Computed values

When a neutral missing oxygen atom (VO) (next to 2 Zr) in ordered Hf₀.₅Zr₀.₅O₂ (space group P4̄m2, no. 115) (24-atom host supercell) is calculated with r²SCAN+rVV10, the calculated largest energy gap near the Fermi level is 2.952 eV and the calculated energy of the lowest unoccupied state relative to the highest occupied state is 1.401 eV.
When SnGeSiN₄ (space group P2₁/m, no. 11) is calculated with PBE+D3(BJ) (remark: doubtful: it includes the strain energy of another functional's geometry), the heat of formation is -0.3 eV atom⁻¹.
When the (11-20) surface of NbMoN2 (space group P-6m2) (7.3 Å film) is calculated with PBEsol, the γ_surf is 2.0 J/m².
We ran PBEsol on MnP-type platinum monogermanide and found that its heat of formation is -0.5 eV atom⁻¹. Experiment gives PtGe (Pnma) a formation enthalpy of -91 kJ/mol (by direct synthesis calorimetry).
We ran PBEsol on a (001)-oriented surface of ordered Sn₀.₂₅Ge₀.₇₅ (space group C2/m, no. 12) (H-capped slab of thickness 7.1 Å) and found that its distance between the slab's top and bottom atomic planes, not counting H is 5.497 Å and its smallest separation between two non-hydrogen atoms is 2.444 Å.
When a (010)-oriented surface of NiZrHfP (space group P2₁/m, no. 11) (t_film = 5.4 Å) is calculated with PBE, the work function Φ is 3.6 eV.
When a tellurium-on-bromine substitution (TeBr) in SbSeBr (antimony selenide bromide) (space group Pnma, no. 62) (1 out of 8) is calculated with PBEsol, the substitution energy E_sub is 1.9 eV.
When ordered In₀.₅Ga₀.₅S (space group R3m, no. 160) is calculated with PBE+D3 (remark: doubtful: it includes the strain energy of another functional's geometry), the heat of formation is -0.6 eV atom⁻¹.
We ran LDA on a (112̄0)-oriented surface of CrMo₃N₄ (space group P6̄m2, no. 187) (t_film = 5.6 Å) (remark: doubtful) and found that its density of electronic states g(E) within roughly 0.2 eV on either side of the Fermi level is 0.606 states/eV per atom.
When Ta substituting for Mo in TiMo3 (space group Pm-3n) (1 in 24) is calculated with PBEsol, the substitution energy E_sub is -0.1 eV.
We ran LDA on a freestanding sheet of NiIBr (space group R3m, no. 160) (layer count 1) (remark: doubtful) and found that its ionization potential is 5.2 eV.
When Nb₄P₄Se₃S (space group C2, no. 5) is calculated with PET-MAD-S 1.6 (machine-learned potential), the heat of formation is -0.9 eV atom⁻¹.